## NW2 (No. 162), +1% isotropic strain within the (0001) plane
PET-OMat-S (machine-learned potential) results
mean atomic volume: 13 Å3/atom

## MnAuSb (F-43m)
DFT (PBEsol) results
remark: not the ground state
density of electronic states g(E) within roughly 0.2 eV on either side of the Fermi level: 0.469 states/eV per atom
avg. Fermi velocity v_F: 4.544 10⁵ m/s
spin polarization ratio near the Fermi energy: -33.83 %
maximum local spin moment: 4.125 Bohr magnetons
measured: ordered moment = 4.2 μB (for Mn)